Computed values

HSE06@PBE gives orthorhombic ZnSb in Pbca a theoretical smallest direct gap of 0.914 eV.

Measurements on In0.75Ga0.25P (P63mc) find a band gap of 1.6 eV (nanostructure, 10 K, photoluminescence assigned to band-to-band emission). PBEsol predicts that In3GaP4 in P-43m has a theoretical smallest direct gap of 0.532 eV.

PBEsol gives a nanosheet of SnS$_2$ a theoretical smallest direct gap of 1.803 eV.

PBEsol gives orthorhombic KNbWO$_6$ in Imma a theoretical smallest direct gap of 3.042 eV.

PBE predicts that tetragonal KLiHfN$_2$ in P$\bar{4}$m2 has a theoretical smallest direct gap of 2.558 eV.

GLLB-SC gives In3Al5N8 in P3m1 (+2.25% shear strain between [1-100] and [0001]) a theoretical smallest direct gap of 1.183 eV.

r2SCAN gives ScAlO3 in Imma (on the lattice of LuAlO3) a theoretical smallest direct gap of 3.739 eV.

Experimentally, In0.5Al0.5N (alloy, wurtzite, P63mc) has an optical gap of 2.56 eV (film, sputtered on sapphire, degenerate n-type 10^20-10^21 cm-3, Burstein-Moss shifted). HSEsol gives trigonal ordered In$_{0.5}$Al$_{0.5}$N in P3m1 a theoretical smallest direct gap of 2.053 eV.

LAK gives rhombohedral CdHgAsI in R3m (remark: doubtful: the gap is so narrow that the bands may be crossed or inverted) a theoretical smallest direct gap of 0.055 eV.

In experiments on In0.4Ga0.6P (alloy, F-43m), the band gap is 1.85 eV (approximate; 30-35 nm film made by In ion implantation of GaP(111) and annealing). HSE06 gives monoclinic ordered In$_{0.4}$Ga$_{0.6}$P in C2 (in the unit cell of In$_2$Ga$_3$As$_5$) a theoretical smallest direct gap of 0.963 eV.

HSE06 predicts that monoclinic YSc$_4$InN$_6$ in C2/m (ε$_{biax}$ = +2.4% in the (001) plane) has a theoretical smallest direct gap of 2.477 eV.

revPBE gives PbFCl-type SrFCl (ε$_{biax}$ = -1.2% in the (001) plane) a theoretical smallest direct gap of 6.013 eV.

Experimentally, unstrained GeS (Pnma) has a smallest direct gap of 1.6 eV (single crystal, room-temperature absorption). PBE0@PBE gives orthorhombic GeS in Pnma (+3% biaxial strain in the (100) plane, other dimensions held) a theoretical smallest direct gap of 2.714 eV.

HSE06 predicts that trigonal GaInBN$_3$ in P3m1 has a theoretical smallest direct gap of 1.810 eV.

In experiments on unstrained GaS (P63/mmc), the smallest direct gap is 2.8 eV (298 K, approximate one-photon absorption edge). HSE06@PBE predicts that beta-GaS in P63/mmc (-0.75% biaxial strain in the (0001) plane) has a theoretical smallest direct gap of 2.751 eV.

In experiments on LiTaO3 (R3c), the smallest direct gap is 4.9 eV (298 K). PBE0@PBE gives ilmenite-type LiTaO$_3$ a theoretical smallest direct gap of 6.997 eV.

HSE06 predicts that Ba2ZrTiO6 in Fm-3m (at 20 GPa) has a theoretical smallest direct gap of 4.014 eV.

GW (G0W0 from PBE) gives SnGe3SSe3 in Pm (+3% uniaxial strain along [001]) a theoretical smallest direct gap of 1.154 eV.

PBEsol predicts that a nanosheet of SnO$_2$ has a theoretical smallest direct gap of 3.431 eV.

GW (G0W0 from PBE) gives SnHfO4 in Cmmm a theoretical smallest direct gap of 3.962 eV.

When BaO (NaCl type, Fm-3m) is measured, the smallest direct gap is 3.98 eV (single crystal, 2 K, direct gap at X point). PBE+D3(BJ) gives tetragonal BaO in P4/nmm a theoretical smallest direct gap of 3.408 eV.

Experiment gives PbSe0.5Te0.5 (alloy, Fm-3m) at ambient pressure a band gap of 0.3 eV (300 K, optical gap). WC gives rhombohedral ordered PbSe$_{0.5}$Te$_{0.5}$ in R$\bar{3}$m (under 2 GPa) a theoretical smallest direct gap of 0.279 eV.

PBE gives monoclinic BiSbNb$_2$Cl$_{16}$ in C2 (uniaxially strained by +2% along [010]) a theoretical smallest direct gap of 1.597 eV.

PBEsol gives pyrite-type MgTe$_2$ in Pa$\bar{3}$ (ε$_{biax}$ = +1.5% in the (111) plane) a theoretical smallest direct gap of 1.119 eV.

Experiment gives unstrained BeSe (zincblende, F-43m) a smallest direct gap of 5.5 eV (direct gap at zone centre). PBEsol gives wurtzite BeSe in P6$_3$mc (ε$_{biax}$ = +3% in the (0001) plane) a theoretical smallest direct gap of 3.454 eV.

revPBE gives a sheet of ZrSnS4 a theoretical smallest direct gap of 0.821 eV.

PBEsol predicts that rhombohedral Mg$_3$InGaO$_6$ in R3m (uniaxially strained by -1.5% along [0001]) has a theoretical smallest direct gap of 2.206 eV.

PBE gives Al8PAs6Sb in Pmm2 a theoretical smallest direct gap of 0.997 eV.

PBE predicts that trigonal ordered WS$_{1.5}$Se$_{0.5}$ in P3m1 has a theoretical smallest direct gap of 1.431 eV.

Experimentally, unstrained Li3PO4 (Pnma) has an optical gap of 8.37 eV (single crystal, 78 K, optical absorption edge at K = 100 cm-1). HSE06@PBE gives β-Li$_3$PO$_4$ (uniaxial strain ∥ [001]: +2.4%, transverse dimensions constant) a theoretical smallest direct gap of 7.619 eV.

HSE06@PBE gives Mo4SSe7 in P3m1 a theoretical smallest direct gap of 1.362 eV.

HSE06 gives cubic PbTiO$_3$ (Pmmm initial structure) a theoretical smallest direct gap of 2.757 eV.